ordered Sc₀.₈In₀.₂N [C2/m, no. 12], biaxially strained by +2% in the (001) plane; r2SCAN meta-GGA; conduction-band effective mass: 0.45 mₑ
NbCoCu [Imma], +1.6% biaxial strain in the (001) plane; r2SCAN meta-GGA; total magnetic moment per atom: 0.58 Bohr magnetons per atom
MoSi₃C₄ [Cm, no. 8], -3% [001] uniaxial strain; MACE-MPA-0 (machine-learned potential); strain energy per atom: 8.362 meV/atom; uniaxial stress σ (positive in tension): -8.023 GPa
CsCu2Cl3 [Cmcm], +1.5% biaxial strain in the (001) plane; r2SCAN meta-GGA (remark: doubtful); hole conductivity effective mass (directional harmonic mean): 4.201 mₑ
ordered In₀.₅Al₁.₅O₃ [R3, no. 146]; GGA-PBEsol (remark: without LO-TO splitting); highest-frequency Γ mode without LO–TO splitting: 702 1/cm
LaCuOSe [P4/nmm, no. 129]; r2SCAN+D3(BJ); conduction-band effective mass: 0.55 mₑ
ordered Cd₃As₁.₅P₀.₅ [R-3m, no. 166]; DFT-LDA; E_f: 0.17 eV per atom
YTe [P63/mmc]; GGA-PBE; mean atomic volume: 29.7 A^3/atom; vs lab value: YTe (Fm-3m): volume 28.57 Å³/atom (diffraction)
cubic spinel CdIn₂O₄; MACE-MPA-0 (machine-learned potential); lowest q = 0 optical phonon frequency ν_opt (minus sign if imaginary): 78.85 1/cm
HgZn₄Se₄Te [Imm2, no. 44], biaxially strained by -1.2% in the (001) plane; GGA-PBE; calculated lowest direct bandgap: 0.343 eV
BaNi2P2O8 [R-3]; GGA-PBEsol (remark: doubtful); conduction-band effective mass: 7.71 mₑ
TaNbC [P-3m1, no. 164], biaxially strained by +0.75% in the (11-20) plane; DFT-LDA; mean atomic volume: 13.6 A^3/atom